With DFT-PBEsol, we obtain for Sc₂CO in R3̄m ((0001)-plane biaxial strain: +1.6%) a density of states within about 0.2 eV of the Fermi level of 0.076 states/eV per atom, an energy relative to the unstrained cell of 6.912 meV/atom and a mean in-plane stress, positive in tension of 6.065 GPa. Calculations on SrYIr₄C₄ in F222 (at a pressure of 2 GPa) with DFT-PBE yield a density of states within about 0.2 eV of the Fermi level of 0.427 states/eV per atom. Calculations on Pt₂GeSi in Pmn2₁ (sheared by +1.2% between the [001] and [100] axes) with DFT (LDA) yield a density of states within about 0.2 eV of the Fermi level of 0.237 states/eV per atom. Calculations on B2 NiAl in Pm-3m (-1% uniaxial strain along [111]) with DFT (LDA) yield a density of states within about 0.2 eV of the Fermi level of 0.393 states/eV per atom, a mean Fermi velocity of 7.270 10⁵ m/s, an energy relative to the unstrained cell of 1.298 meV/atom and a uniaxial stress, positive in tension of -3.719 GPa. Calculations on WN in P6₃mc ((0001)-plane biaxial strain: +3%) with DFT (LDA) yield a density of states within about 0.2 eV of the Fermi level of 0.750 states/eV per atom and a mean Fermi velocity of 3.537 10⁵ m/s. With PBE+D3(BJ), we obtain for CuGaSeTe in P3̄m1 a density of states within about 0.2 eV of the Fermi level of 0.610 states/eV per atom. With rSCAN, we obtain for Ca2TiMoO6 in I4/m a density of states within about 0.2 eV of the Fermi level of 0.321 states/eV per atom and a spin polarisation near the Fermi level of 79.38 %. With TPSS, we obtain for TiN a density of states within about 0.2 eV of the Fermi level of 0.416 states/eV per atom and a mean Fermi velocity of 7.170 10⁵ m/s. Calculations on Zr₂Ti₂NbN₅ in C2/m with DFT-r2SCAN yield a density of states within about 0.2 eV of the Fermi level of 0.380 states/eV per atom. With DFT-PBEsol, we obtain for IrCo2 in P-3m1 (at 5 GPa) (remark: not the ground state) a density of states within about 0.2 eV of the Fermi level of 1.314 states/eV per atom, a mean Fermi velocity of 3.201 10⁵ m/s, a spin polarisation near the Fermi level of -15.29 % and a largest spin moment on one atom of 1.579 μB. With DFT (LDA), we obtain for PdNi3Si4 in Pm a density of states within about 0.2 eV of the Fermi level of 0.278 states/eV per atom. Calculations on MoSb in P6̄m2 with DFT-PBE yield a density of states within about 0.2 eV of the Fermi level of 0.503 states/eV per atom and a mean Fermi velocity of 5.053 10⁵ m/s. Calculations on C49 TiSi2 in Cmcm (+1.5% biaxial strain in the (010) plane, other dimensions held) with vdW-DF-C09 yield a density of states within about 0.2 eV of the Fermi level of 0.281 states/eV per atom. With DFT-PBE, we obtain for Cr2CN in R-3m (spins alternating (11-20) planes) a density of states within about 0.2 eV of the Fermi level of 0.975 states/eV per atom, a spin polarisation near the Fermi level of 1.16 %, a largest spin moment on one atom of 1.649 μB and an energy relative to the ferromagnetic start of 4.15 meV per Cr atom. With DFT-PBE, we obtain for NbZr₂N₃ in P3̄m1 (using the HfZr₂N₃ cell parameters) a density of states within about 0.2 eV of the Fermi level of 0.390 states/eV per atom. With DFT-r2SCAN, we obtain for TiNbV₂N₄ in P3m1 ((0001)-plane biaxial strain: -3%) a density of states within about 0.2 eV of the Fermi level of 0.441 states/eV per atom. Calculations on PbSnCdSe₃ in I4mm (at a pressure of 4 GPa) with DFT-PBE yield a density of states within about 0.2 eV of the Fermi level of 0.084 states/eV per atom. Calculations on CdTiH₃F₃ in Pmmm (uniaxial strain ε = +2.4% along [010]) with rev-vdW-DF2 yield a density of states within about 0.2 eV of the Fermi level of 0.140 states/eV per atom, a spin polarisation near the Fermi level of 67.94 % and a largest spin moment on one atom of 0.370 μB. With DFT-r2SCAN, we obtain for CoSi in F4̄3m a density of states within about 0.2 eV of the Fermi level of 0.448 states/eV per atom. Calculations on B20 MnSi (uniaxial strain ε = +3% along [110]) with DFT-PBE yield a density of states within about 0.2 eV of the Fermi level of 0.626 states/eV per atom, a spin polarisation near the Fermi level of -54.19 %, a largest spin moment on one atom of 1.080 μB, an energy relative to the unstrained cell of 10.24 meV/atom and a uniaxial stress, positive in tension of 9.508 GPa. In the lab, unstrained MnSi (B20, P213) shows an ordered moment of 0.4 μB (for Mn, approximate, helical ordered state). With BLYP, we obtain for rock-salt NbN a density of states within about 0.2 eV of the Fermi level of 0.551 states/eV per atom, a shear modulus (Hill average) of 105.3 GPa, a Young's modulus (Hill average) of 280.3 GPa, an elastic constant C11 of 538.9 GPa, an elastic constant C12 of 144.1 GPa and an elastic constant C44 of 67.28 GPa. Measurements on it find a shear modulus of 165 GPa (Voigt average of elastic constants measured by neutron scattering), a Young's modulus of 360 GPa (cubic, 298 K), a C11 of 608 GPa (295 K, neutron scattering), a C12 of 134 GPa (295 K, neutron scattering) and a C44 of 117 GPa (295 K, neutron scattering). With WC, we obtain for LaCu2Ge2 in I4/mmm a density of states within about 0.2 eV of the Fermi level of 0.282 states/eV per atom. Calculations on B2 IrAl with optB88-vdW (remark: doubtful) yield a density of states within about 0.2 eV of the Fermi level of 0.275 states/eV per atom. With DFT-PBEsol, we obtain for TaRhRu₂ in P4/mmm a density of states within about 0.2 eV of the Fermi level of 0.952 states/eV per atom, a mean Fermi velocity of 4.708 10⁵ m/s, a Drude plasma energy (mean over directions) of 7.080 eV, a Drude plasma energy (in the basal plane) of 7.081 eV, a Drude plasma energy (along c) of 7.079 eV and a resistivity times mean free path, ρλ (mean over directions) of 5.804 10⁻¹⁶ Ω m². Calculations on 1T-PtSe₂ (uniaxially strained by +2% along [0001], zero transverse strain) with DFT (LDA) yield a density of states within about 0.2 eV of the Fermi level of 0.251 states/eV per atom, a mean Fermi velocity of 4.697 10⁵ m/s, an energy relative to the unstrained cell of 1.153 meV/atom and a uniaxial stress, positive in tension of 1.224 GPa. With DFT-PBEsol, we obtain for a freestanding sheet of CuSnO₂ (remark: doubtful) a density of states within about 0.2 eV of the Fermi level of 0.224 states/eV per atom. Calculations on GdN in Fm3̄m with PBE+U yield a density of states within about 0.2 eV of the Fermi level of 0.041 states/eV per atom, a spin polarisation near the Fermi level of 95.35 % and a largest spin moment on one atom of 7.031 μB. Experimentally, GdN (Fm-3m) has an ordered moment of 7 μB (film, 79.4 nm, for Gd, SQUID saturation magnetisation). With DFT-PBEsol, we obtain for Ca₂ZnGe₃H₂ in Pm ((100)-plane biaxial strain: +0.8%) a density of states within about 0.2 eV of the Fermi level of 0.042 states/eV per atom, an energy relative to the unstrained cell of 1.059 meV/atom and a mean in-plane stress, positive in tension of 1.181 GPa. Calculations on In₃TlSb₂Bi₂ in Cm with DFT (LDA) (remark: doubtful) yield a density of states within about 0.2 eV of the Fermi level of 0.059 states/eV per atom. With DFT-PBE, we obtain for fluorite-type CoSi₂ in Fm3̄m a density of states within about 0.2 eV of the Fermi level of 0.356 states/eV per atom, a mean Fermi velocity of 7.241 10⁵ m/s, a shear modulus (Hill average) of 64.51 GPa, a Young's modulus (Hill average) of 172.7 GPa, an elastic constant C11 of 236.7 GPa and an elastic constant C12 of 148.7 GPa. In the lab, it shows a Young's modulus of 160 GPa, a C11 of 225 GPa (single crystal, 298 K, ultrasonic) and a C12 of 138 GPa (single crystal, 298 K, ultrasonic). With DFT-PBE, we obtain for AlNbTe₂ in P3̄m1 a density of states within about 0.2 eV of the Fermi level of 0.387 states/eV per atom and a mean Fermi velocity of 3.737 10⁵ m/s. With DFT-PBE, we obtain for TiNiAl4 in Amm2 a density of states within about 0.2 eV of the Fermi level of 0.540 states/eV per atom.